{"formula": "HgTiO3", "sg": "P21/c", "xc": "r²SCAN", "volume [Å³/atom]": 14}
{"formula": "lanthanum nickel indium nitride (La47Ni15InN)", "sg": "#8", "xc": "r²SCAN", "volume [Å³/atom]": 30}
{"formula": "Ca2Y2CuAu3Si4", "sg": "#164", "xc": "r²SCAN", "volume [Å³/atom]": 21}
{"formula": "cobalt copper gallium germanide (CoCuGa2Ge)", "sg": "#156", "xc": "r²SCAN", "volume [Å³/atom]": 14}
{"formula": "Ca-Mg-Pd compound CaMgPd", "sg": "#62", "xc": "r²SCAN", "volume [Å³/atom]": 22}
{"formula": "PbMn13SeS13", "sg": "#1", "xc": "HSE06", "volume [Å³/atom]": 18}
{"formula": "Cs2Zr9Ru12Al5Bi2", "sg": "#115", "xc": "PBEsol", "volume [Å³/atom]": 20}
{"formula": "lanthanum indium telluride (La3InTe5)", "sg": "#63", "xc": "r2SCAN+rVV10", "volume [Å³/atom]": 38}
{"formula": "Zr36Ni11N12Po", "sg": "#25", "xc": "r²SCAN", "volume [Å³/atom]": 16}
{"formula": "zinc tin phosphide (Zn2Sn5P8)", "sg": "#111", "xc": "r²SCAN", "volume [Å³/atom]": 24}
{"formula": "barium tin oxide (Ba8SnO6)", "sg": "#63", "xc": "r²SCAN", "volume [Å³/atom]": 26}
{"formula": "Na2Sr4(O2)5", "sg": "#12", "xc": "r²SCAN", "volume [Å³/atom]": 14}
{"formula": "Tl4Sr8AlNb10ReO40", "sg": "#83", "xc": "r2SCANh", "volume [Å³/atom]": 14}
{"formula": "Zr15Ge6C10", "sg": "P-3m1", "xc": "r²SCAN", "volume [Å³/atom]": 16}
{"formula": "yttrium cobalt boride (YCo2B2)", "sg": "#139", "xc": "r²SCAN", "volume [Å³/atom]": 12, "lab value": "volume 11.84 Å³/atom (diffraction)"}
{"formula": "TiBe8Ge7P16", "sg": "#81", "xc": "r2SCANh", "volume [Å³/atom]": 18}
{"formula": "chalcopyrite CuGaSe2", "xc": "r2SCAN+rVV10", "volume [Å³/atom]": 22, "lab value": "volume 21.76 Å³/atom (293 K, diffraction)"}
{"formula": "WO3", "sg": "R3c", "xc": "r²SCAN", "volume [Å³/atom]": 13, "lab value": "WO3 (P21/c): volume 13.24 Å³/atom (diffraction)"}
{"formula": "TaPt9Ga2", "sg": "P-3m1", "xc": "r²SCAN", "volume [Å³/atom]": 15}
{"formula": "rhodium gallium arsenide (Rh2GaAs)", "sg": "#31", "xc": "r2SCAN+rVV10", "volume [Å³/atom]": 15}
{"formula": "Sc2TaGaC2", "sg": "P63/mmc", "xc": "r²SCAN", "volume [Å³/atom]": 15}
{"formula": "Nb-Co-Pt compound Nb10Co2Pt3", "sg": "#31", "xc": "r²SCAN", "volume [Å³/atom]": 16}
{"formula": "Be2SiC2", "sg": "#137", "xc": "r²SCAN", "volume [Å³/atom]": 8}
{"formula": "Zr-Ru-Al compound ZrRu3Al2", "sg": "#65", "xc": "r²SCAN", "volume [Å³/atom]": 15}